DFT results

DFT-LDA gives the (010) surface of In2AlAs3 (space group Imm2) (18.9 Å film) an E_vac − E_VBM of 5.1 eV.
HSE gives rhombohedral ordered Pb2BiI0.75Br0.25 (space group No. 166) (remark: doubtful: it includes the strain energy of another functional's geometry) an energy of mixing ΔE_mix (reference states: Pb2BiI and Pb2BiBr, both in space group R-3m) of 2.784 meV/atom.
r²SCAN predicts that the (11-20) surface plane of trigonal HgSnS (space group No. 156) (5.9 Å thick film) has a calculated lowest direct bandgap of 1.576 eV.
r²SCAN gives a neutral gallium vacancy (Vac_Ga) in cubic V6RhGa (space group No. 200) (32-atom supercell) a density of states within about 0.4 eV of the Fermi energy of 1.037 states/eV per atom.
GGA-PBEsol predicts that a neutral palladium vacancy (VPd) (site 3 of 5) in tetragonal WMnPd14 (space group No. 123) (32-atom supercell) has a density of states within about 0.4 eV of the Fermi energy of 1.099 states/eV per atom, a DOS spin polarization near E_F of 1.90 %, a net μ_spin per cell of 8.526 μ_B and a largest on-site spin moment of 3.859 μ_B.
HSE predicts that zinc substituting for nickel (ZnNi) in monoclinic Hf3NiSi3 (space group No. 12) (1 of 6 replaced) (remark: doubtful: it includes the strain energy of another functional's geometry) has a substitution energy E_sub of 1.7 eV.
HSE gives a neutral Fe-on-Co antisite (8-fold site) in Fe2Co3 (space group I4/mmm) (25-atom cell, Fe-rich) (remark: doubtful: it includes the strain energy of another functional's geometry) an E_f of 0.4 eV.
DD-r2SCANH gives rhombohedral NaCrSe2 (space group No. 160) a calculated largest eigenvalue gap in the neighborhood of the Fermi level of 1.333 eV, a calculated HOMO-LUMO gap of 1.333 eV and a largest on-site spin moment of 3.219 μ_B. Measurements on NaCrSe2 (R-3m) find an ordered moment of 2.3 μB (for Cr, neutron diffraction).
DD-RSH-CAM gives Cs2ZrO3 (space group Cmcm) a calculated largest eigenvalue gap in the neighborhood of the Fermi level of 7.162 eV and a calculated HOMO-LUMO gap of 7.162 eV.
DFT-LDA predicts that cubic aluminium nitride (space group No. 216) has a volume of 10 Å3/atom. When AlN (P63mc) is measured, the volume is 10.43 Å³/atom (diffraction).
r²SCAN gives the (010) surface plane of orthorhombic LaIrIn2 (space group No. 63) (10.2 Å thick film) a calculated bandgap of 0.0 eV.
GGA-PBEsol predicts that orthorhombic Sr2InGaO5 (space group No. 46) has a calculated bandgap of 1.6 eV.
MACE-MPA-0+D3(BJ) (machine-learned potential) gives oxygen substituting for nitrogen (ON) (next to 2 Al and 2 Ga) in orthorhombic ordered In0.25Ga0.25Al0.5N (space group No. 38) (1 of 32 replaced) a substitution energy E_sub of -2.5 eV.
GGA-PBEsol predicts that monoclinic Na3HClF (space group No. 12) (remark: doubtful: the cell and its end members may not have kept one structure) has an energy of mixing ΔE_mix (reference states: Na3HF2 and Na3HCl2, both in space group P-3m1) of 50.05 meV/atom.
WC predicts that monoclinic ordered CuGaTe0.5S1.5 (space group No. 5) (remark: doubtful: it includes the strain energy of another functional's geometry) has a formation energy from the elements of -0.5 eV per atom.
MACE-MPA-0 (machine-learned potential) predicts that orthorhombic zinc metasilicate (ZnSiO3) (space group No. 62) has a formation energy from the elements of -2.1 eV per atom. When ZnSiO3 (phase not stated) is measured, the formation enthalpy is -1260 kJ/mol (298 K).
sX-LDA predicts that the (100) surface plane of orthorhombic MgCd2O3 (space group No. 36) (5.3 Å thick film) has an E_vac − E_VBM of 6.4 eV.
r²SCAN gives aluminum substituting for germanium (AlGe) in melilite-type Ba2FeGe2O7 (1 of 8 replaced) a net μ_spin per cell of 17 μ_B and a largest on-site spin moment of 3.576 μ_B.
HSE03 predicts that the (10-11) surface plane of rhombohedral Ta7Ir6 (space group No. 166) (4.5 Å thick film) has a calculated bandgap of 0.0 eV.
r2SCAN+SOC gives the (10-10) surface of Ta2C (space group P-31m) (17.1 Å film) a WF of 3.5 eV.
r²SCAN predicts that the (10-10) surface plane of rhombohedral caesium calcium iodide (CsCaI3) (space group No. 167) (5.0 Å thick film) has a surface energy per unit area of 0.2 J/m^2.
GGA-PBEsol predicts that δ-Al3Ni2 (space group No. 164) has an a-axis length of 3.993 angstrom and a lattice parameter c of 4.883 angstrom. In experiments on it, a = 4.04 Å (δ, hP5).
r²SCAN gives aluminum substituting for zinc (AlZn) in hexagonal La6ZnBi2 (space group No. 189) (dopant: Al, 16.7%) (remark: doubtful: the cells may differ in a second way, such as a distortion that only some of them made, so their differences needn't come from the stated change) a density of states within about 0.4 eV of the Fermi energy of 1.088 states/eV per atom.
r²SCAN predicts that Nb4Ag3AuIn4 (space group Imm2) has a mean Ag–neighbor distance (11 nearest neighbors) of 2.959 angstrom.